Compound & Symmetry & System & Functional & Remark & Result & experiment \\
\hline
GaAlO3 & Cm & -2.25% biaxial strain in the (100) plane & PET-OMat-S+D3(BJ) (machine-learned potential) & - & elastic strain energy 9.245 meV per atom; average in-plane stress (σxx + σyy)/2 (tensile > 0) -6.642 GPa & - \\
Cu2 La2 O6 Sr1 & I4/mmm & - & revTPSS & doubtful: it includes the strain energy of another functional's geometry & E_form -2.28 eV atom⁻¹ & - \\
GeSi9 & I-4 & - & GFN1-xTB (tight binding) & doubtful & conduction-band effective mass 0.37 m_e & - \\
Ga7 Ho1 Ni3 & R3̄c & - & PBE & - & lattice constant a 7.677 angstrom; c 20.39 angstrom & - \\
Ba2 O6 Ti1 Zr1 & P4/mmm & - & PBEsol & - & calculated min. direct gap 2.010 eV & - \\
Al1 In1 P1 Sb1 & Pmm2 & (001) plane strained biaxially by -2% & PBE & - & lowest optical-branch frequency at the BZ center (negative for an imaginary mode) 63.29 cm⁻¹ & - \\
YAlN2 & R-3m & at 12 GPa & PBEsol & - & average volume per atom 10.7 A^3/atom & - \\
Co1 Fe1 Ni1 & P3m1 & ε_[0001] = +3%, uniaxial & PBEsol & - & average Poisson strain -0.613 % & - \\
rocksalt sodium fluoride & - & +2% axial strain along [110] at fixed cross-section & MACE-MPA-0 (machine-learned potential) & - & elastic strain energy 1.251 meV per atom; uniaxial normal stress (compression negative) 1.494 GPa & - \\
HfSn2S4Se2 & - & sheet & PBE & doubtful & ionization potential (IP) 6.37 eV & - \\
Al2 Ga3 In1 P6 & Cm & in the InGa₃Al₂As₆ lattice & PBE & - & avg. NN distance rNN 2.489 angstrom; ⟨dNN⟩ (P site, 4-fold coordination) 2.520 angstrom & - \\
chromium & Im3̄m & - & LDA & doubtful & elastic modulus C44 104.5 GPa; Poisson's ratio (Voigt–Reuss–Hill average) 0.309; longitudinal wave speed cL in a polycrystal 7.886 km/s; polycrystalline transverse sound velocity 4.143 km/s; Debye temperature from elastic constants 623.7 K & C44 99 GPa (bcc, 298 K), Poisson's ratio 0.21 (polycrystal, 295 K), longitudinal speed of sound 6.608 km/s (polycrystal, 293 K), transverse speed of sound 4005 m/s (293 K), Debye temperature 630 K (calorimetric, low-temperature limit) \\
CdHgSSe & R3m & - & r2SCAN & - & calculated min. direct gap 0.218 eV & - \\
Mo3 N4 W1 & P2/m & ε_[010] = +2%, uniaxial & PBE & - & calculated energy gap 0.00 eV & - \\
Mo1 S3 Te1 W1 & P3m1 & - & PBE & - & calculated energy gap 0.25 eV & - \\
Al5 Nb1 Ti2 & Pmm2 & (100) biaxial strain, ε∥ = -3%, ε⊥ = 0 & LDA & - & D(E) averaged from about 0.2 eV below to about 0.2 eV above EF 0.465 states/eV per atom & - \\
Sr3HfTi2O9 & P-3m1 & +3% biaxial strain in the (0001) plane & mBJ & - & calculated energy gap 3.04 eV & - \\
vanadium disulfide & - & sheet, in the VSe₂ lattice & r2SCAN & - & spin polarisation near the Fermi level 97.64 %; largest local spin magnetic moment μ_spin 1.244 μB & - \\
CoC2N2S2 & - & sheet, +2% biaxial strain in its plane & LDA & - & largest local spin magnetic moment μ_spin 0.722 μB; elastic strain energy 5.338 meV per atom; mean in-plane stress (σxx + σyy)/2 (negative in compression) 1.768 N/m & - \\
LiCrPBr & P3m1 & +1.5% biaxial strain in the (0001) plane & PBE & - & largest local spin magnetic moment μ_spin 2.780 μB & - \\
PbSnAs2 & P-6m2 & on the lattice of PbSnSb2 & LDA & - & mean carrier speed at the Fermi energy 5.583 10⁵ m/s & - \\
Al5 O12 Sc1 W1 & P1 & - & SevenNet-l3i5 (machine-learned potential) & - & lowest optical-branch frequency at the BZ center (negative for an imaginary mode) 148.4 cm⁻¹ & - \\
BaCaTi2O6 & P4/mmm & +1% biaxial strain in the (001) plane & PBEsol & without LO-TO splitting & highest optical phonon frequency at Γ 782 cm⁻¹ & - \\
As2 Cd1 Ga2 & Cmmm & at p = 6 GPa & r2SCAN+D3(BJ) & - & lattice constant a 3.689 angstrom; lattice constant b 18.98 angstrom; c 2.669 angstrom; ρ 7.139 g cm⁻³; avg. NN distance rNN 2.568 angstrom; min. Ga–1NN distance 2.542 angstrom & - \\
La2C3 & I-43d & +0.8% biaxial strain in the (001) plane & PBE & - & ρ 6.006 g cm⁻³; avg. NN distance rNN 1.873 angstrom; min. La–1NN distance 2.692 angstrom; maximum first-shell bond length around lanthanum 3.028 angstrom; lattice strain perpendicular to the (001) planes -0.496 % & unstrained La2C3 (I-43d): density 6.079 g/cm³ (X-ray density) \\
Ga2 Sn2 Sr1 & Imm2 & - & LDA & doubtful: it includes the strain energy of another functional's geometry & E_form -0.30 eV atom⁻¹ & - \\
Cu2 Ni1 & Fm3̄m & in the NiPt₂ lattice & r2SCAN & - & net magnetization 0.00 μB/atom & - \\
SnCuO2 & - & sheet, +2.4% uniaxial strain in its plane, at right angles to a shortest lattice vector, other dimensions held & PBE+D3(BJ) & doubtful & WF 5.21 eV & - \\
As5 In8 P3 & Pm & Pm ordering, 46% unlike pairs & PBEsol & - & E_form -0.20 eV atom⁻¹ & - \\
PbZnSSe & P3m1 & - & PBEsol & - & ρ 5.914 g cm⁻³; avg. NN distance rNN 2.506 angstrom; lattice constant a 3.902 angstrom; c 8.167 angstrom; ⟨dNN⟩ (Pb site, 4-fold coordination) 2.937 angstrom & - \\
S3 Se3 Ti2 Zr1 & P3m1 & - & PBE+D3(BJ) & - & D(E) averaged from about 0.2 eV below to about 0.2 eV above EF 0.226 states/eV per atom & - \\
As2 In3 P1 & P3m1 & - & r2SCAN+rVV10 & - & elastic modulus C33 118.5 GPa; elastic modulus C44 26.50 GPa; Poisson's ratio (Voigt–Reuss–Hill average) 0.294; empirically predicted hardness HV 4.581 GPa; longitudinal wave speed cL in a polycrystal 4.415 km/s; polycrystalline transverse sound velocity 2.383 km/s & - \\